{"compound": "zinc-blende SiGe", "space_group": "F-43m", "method": "LDA", "computed Eg^dir [eV]": 1.393}
{"compound": "Na3YCl6 (sodium yttrium chloride)", "space_group": "No. 225", "method": "PBEsol", "volume [Å³ per atom]": 28.6, "lab value": "Na3YCl6 (P21/c): volume 25.23 Å³/atom (293 K, diffraction)"}
{"compound": "LiMn2O3", "space_group": "No. 15", "system": "+3% biaxial strain in the (100) plane, other dimensions held", "method": "PBEsol", "remark": "not the ground state", "computed bandgap [eV]": 0.00}
{"compound": "AlPd6Au", "space_group": "No. 123", "method": "PBEsol", "mean density of states in a window of roughly ±0.2 eV centred on EF [states/eV per atom]": 0.925}
{"compound": "tetragonal hafnia", "system": "at 2 GPa", "method": "r²SCAN", "softest optical mode frequency at q = 0 (negative if unstable) [cm⁻¹]": 73.85, "average ε∞": 4.738, "isotropically averaged refractive index n(λ → ∞)": 2.177, "birefringence (ne − no)": -0.104, "lab value": "HfO2 (phase not stated) at ambient pressure: electronic permittivity 4 (refractive index squared), refractive index 1.95 (infrared)"}
{"compound": "CuGaO2", "space_group": "Pna21", "method": "PBEsol", "cell length a [angstrom]": 5.338, "cell parameter along the b axis [angstrom]": 6.444, "c-axis length [angstrom]": 5.423, "density ρ [g/cm3]": 5.884, "mean nearest-neighbor separation [angstrom]": 1.877, "shortest O nearest-neighbour distance [angstrom]": 1.855, "lab value": "a = 5.46, b = 6.61, c = 5.274 Å (293 K, synchrotron powder X-ray diffraction, on the paper's own axes); CuGaO2 (R-3m): density 6.034 g/cm³ (X-ray)"}
{"compound": "Co2ZrSi2", "space_group": "No. 139", "system": "-2.25% uniaxial strain along [110]", "method": "LDA", "computed bandgap [eV]": 0.00}
{"compound": "cubic Y2O3", "space_group": "Ia-3", "system": "-1% biaxial strain in the (001) plane", "method": "PBE", "volume [Å³ per atom]": 15.0, "lab value": "unstrained Y2O3 (Ia-3): volume 15.07 Å³/atom (298 K, diffraction)"}